Simulation summary

crystal	symmetry	system	experimental value	method	result
dysprosium nickel germanide DyNiGe₃	Cmmm	-	-	PBE	lattice constant a 4.094 Å; lattice constant b 21.70 Å; lattice constant c 4.095 Å
Sn₂AsI	Pmc2₁	uniaxial strain ε = -2.4% along [001]	-	rev-vdW-DF2	lattice constant a 4.233 Å; lattice constant b 4.989 Å; lattice constant c 11.84 Å; density 5.836 g/cm³; mean distance to the nearest neighbour 2.824 Å; shortest distance from As to its first shell of neighbours 2.651 Å
In₂GaTe₂Se	P3m1	-	-	PBEsol	lattice constant a 4.219 Å; lattice constant c 10.19 Å; density 6.700 g/cm³; mean distance to the nearest neighbour 2.935 Å; shortest distance from In to its first shell of neighbours 2.873 Å; longest distance from In to its first shell of neighbours 3.073 Å
La₂NP	R3̄m	under biaxial strain of -4.5% in the (0001) plane	-	PBE	lattice constant a 3.807 Å; lattice constant c 20.64 Å; density 6.206 g/cm³; mean distance to the nearest neighbour 2.732 Å; shortest distance from P to its first shell of neighbours 2.925 Å; longest distance from P to its first shell of neighbours 2.925 Å
vanadium manganese iron oxide V₂Mn₉FeO₁₆	C2/m	-	-	PBE+U	lattice constant a 19.78 Å; lattice constant b 6.249 Å; lattice constant c 5.536 Å; β of the conventional cell 99.60 °
yttrium ruthenate	Fd3̄m	-	a = 10.143 Å (pyrochlore, neutron powder diffraction)	LDA	lattice constant a 9.982 Å; density 6.570 g/cm³; mean distance to the nearest neighbour 2.012 Å
tetragonal PbTiO3	P4mm	-	a = 3.889 Å (macedonite, tetragonal), density 7.97 g/cm³ (tetragonal perovskite)	PBEsol	lattice constant a 3.874 Å; lattice constant c 4.212 Å; density 7.961 g/cm³; mean distance to the nearest neighbour 1.996 Å
indium	Pm3̄m	-	-	PBE	lattice constant a 3.071 Å
intermetallic ErNd₄Ni₂Ga	I4/mcm	-	-	PBE	lattice constant a 7.798 Å; lattice constant c 13.23 Å
ruthenium manganese cobalt silicide RuMnCoSi	F4̄3m	-	-	PBEsol	lattice constant a 5.723 Å; density 8.611 g/cm³; mean distance to the nearest neighbour 2.478 Å
magnesium germanium nitride	P3m1	-	MgGeN2 (Pna21): density 4.41 g/cm³ (X-ray density, X-ray powder diffraction)	PBE	lattice constant a 3.244 Å; lattice constant c 5.409 Å; density 4.209 g/cm³; mean distance to the nearest neighbour 1.893 Å; shortest distance from N to its first shell of neighbours 1.774 Å; longest distance from N to its first shell of neighbours 2.169 Å
scandium bismuth aluminum oxide ScBiAl₂O₆	I4̄2m	at 5 GPa	-	LDA	lattice constant a 5.096 Å; lattice constant c 7.360 Å; density 7.017 g/cm³; mean distance to the nearest neighbour 1.938 Å
ordered Zr₀.₅Ti₀.₅O₂	Cmmm	uniaxial strain ε = -1.5% along [001]	unstrained Zr0.5Ti0.5O2 (orthorhombic, Pbcn): density 5.15 g/cm³ (theoretical density from unit cell)	LDA	lattice constant a 6.631 Å; lattice constant b 6.675 Å; lattice constant c 3.039 Å; density 5.014 g/cm³; mean distance to the nearest neighbour 1.967 Å; shortest distance from Zr to its first shell of neighbours 2.048 Å
NbW3S7Se	Pm	+1% uniaxial strain along [100]	-	PBE+D3(BJ)	lattice constant a 5.612 Å; lattice constant b 3.201 Å; lattice constant c 12.04 Å; density 7.277 g/cm³; mean distance to the nearest neighbour 2.425 Å; shortest distance from Se to its first shell of neighbours 2.534 Å
titanium molybdenum rhenium sulfide TiMo₂ReS₈	Pmm2	under biaxial strain of -1% in the (010) plane	-	PBE+D3(BJ)	lattice constant a 3.154 Å; lattice constant b 11.68 Å; lattice constant c 5.468 Å; density 5.624 g/cm³; mean distance to the nearest neighbour 2.385 Å; shortest distance from Re to its first shell of neighbours 2.382 Å
hexagonal perovskite rubidium nickel chloride	-	uniaxial strain ε = +1% along [0001]	unstrained RbNiCl3 (P63/mmc): a = 6.93, c = 5.89 Å (20 K, indexing of a neutron Laue pattern)	r²SCAN	lattice constant a 6.958 Å; lattice constant c 5.943 Å; density 3.339 g/cm³; mean distance to the nearest neighbour 2.620 Å; shortest distance from Ni to its first shell of neighbours 2.405 Å; longest distance from Ni to its first shell of neighbours 2.405 Å
potassium scandium hafnium oxide KScHf₂O₆	Amm2	at 7.5 GPa	-	PBE	lattice constant a 8.110 Å; lattice constant b 5.622 Å; lattice constant c 5.842 Å; density 6.696 g/cm³; mean distance to the nearest neighbour 2.078 Å; shortest distance from K to its first shell of neighbours 2.811 Å
intermetallic CoAl₇	Pmmm	under biaxial strain of +1.5% in the (001) plane	-	PBEsol	lattice constant a 2.847 Å; lattice constant b 3.849 Å; lattice constant c 10.95 Å; density 3.429 g/cm³; mean distance to the nearest neighbour 2.626 Å; shortest distance from Al to its first shell of neighbours 2.463 Å
ordered Na₀.₅Li₀.₅GeTaO₅	C2	at 2 GPa	-	PBEsol	lattice constant a 6.500 Å; lattice constant b 8.949 Å; lattice constant c 7.325 Å; density 5.951 g/cm³; mean distance to the nearest neighbour 1.850 Å; shortest distance from Ta to its first shell of neighbours 1.942 Å
hafnium vanadium titanium oxide HfVTi₂O₈	Cmm2	under biaxial strain of -0.5% in the (100) plane	-	PBEsol	lattice constant a 6.541 Å; lattice constant b 6.560 Å; lattice constant c 5.981 Å; density 5.864 g/cm³; mean distance to the nearest neighbour 1.943 Å; shortest distance from Hf to its first shell of neighbours 2.055 Å
SnSiO4	P2	+1.5% uniaxial strain along [010]	-	PBEsol	lattice constant a 5.745 Å; lattice constant b 5.060 Å; lattice constant c 9.295 Å; density 3.889 g/cm³; mean distance to the nearest neighbour 1.716 Å; shortest distance from Sn to its first shell of neighbours 1.928 Å
Sc3In2Al3N8	Cm	-	-	PBE	lattice constant a 9.812 Å; lattice constant b 4.481 Å; lattice constant c 8.875 Å; density 5.322 g/cm³; mean distance to the nearest neighbour 2.093 Å; β of the conventional cell 116.9 °
ordered Ge₀.₃₁₂₅Si₀.₆₈₇₅	Pm	-	-	r²SCAN	lattice constant a 6.711 Å; lattice constant b 3.878 Å; lattice constant c 12.82 Å; density 3.345 g/cm³; mean distance to the nearest neighbour 2.367 Å; β of the conventional cell 90.01 °
LuPb₂AsO₆	P4/mmm	-	-	PBEsol	lattice constant a 4.135 Å; lattice constant c 7.819 Å; density 9.443 g/cm³; mean distance to the nearest neighbour 2.120 Å
Sn2Si4CGe5	P3m1	-	-	PBEsol	lattice constant a 3.907 Å; lattice constant c 19.57 Å; density 4.654 g/cm³; mean distance to the nearest neighbour 2.359 Å
ordered Hg₀.₅Mg₀.₅S	P3m1	-	-	PBE	lattice constant a 4.147 Å; lattice constant c 6.708 Å; density 4.804 g/cm³; mean distance to the nearest neighbour 2.505 Å; shortest distance from Mg to its first shell of neighbours 2.476 Å; longest distance from Mg to its first shell of neighbours 2.493 Å
yttrium aluminum nitride YAlN₂	I4₁/amd	-	-	PBEsol	lattice constant a 4.681 Å; lattice constant c 8.549 Å; density 5.102 g/cm³; mean distance to the nearest neighbour 2.041 Å
aluminum phosphate	I4̄	under biaxial strain of -2.25% in the (001) plane	unstrained AlPO4 (I-4): a = 4.85, c = 6.6 Å (diffraction); unstrained AlPO4 (berlinite, P3121): density 2.616 g/cm³ (X-ray cell)	r²SCAN	lattice constant a 4.885 Å; lattice constant c 7.462 Å; density 2.275 g/cm³; mean distance to the nearest neighbour 1.563 Å; shortest distance from P to its first shell of neighbours 1.528 Å; longest distance from P to its first shell of neighbours 1.528 Å
Tl₂MnGeTe₄	I4̄2m	-	a = 8.399, c = 6.963 Å	PBEsol	lattice constant a 8.320 Å; lattice constant c 6.785 Å; density 7.400 g/cm³; mean distance to the nearest neighbour 2.831 Å
chromium nitride	I4/mmm	at 2.5 GPa	CrN (Fm-3m) at ambient pressure: density 6.18 g/cm³ (X-ray)	PBEsol	lattice constant a 2.875 Å; lattice constant c 4.047 Å; density 6.551 g/cm³; mean distance to the nearest neighbour 2.023 Å; shortest distance from N to its first shell of neighbours 2.023 Å; longest distance from N to its first shell of neighbours 2.033 Å
barium nickel fluoride Ba₂Ni₃F₁₀	C2/m	-	a = 18.542, b = 5.958, c = 7.821 Å (diffraction structure determination, on the paper's own axes)	PBE+U	lattice constant a 18.72 Å; lattice constant b 6.016 Å; lattice constant c 7.910 Å; β of the conventional cell 111.8 °
intermetallic BaSrBi	Imm2	-	-	PBEsol	lattice constant a 5.125 Å; lattice constant b 5.173 Å; lattice constant c 18.40 Å; density 5.907 g/cm³; mean distance to the nearest neighbour 3.478 Å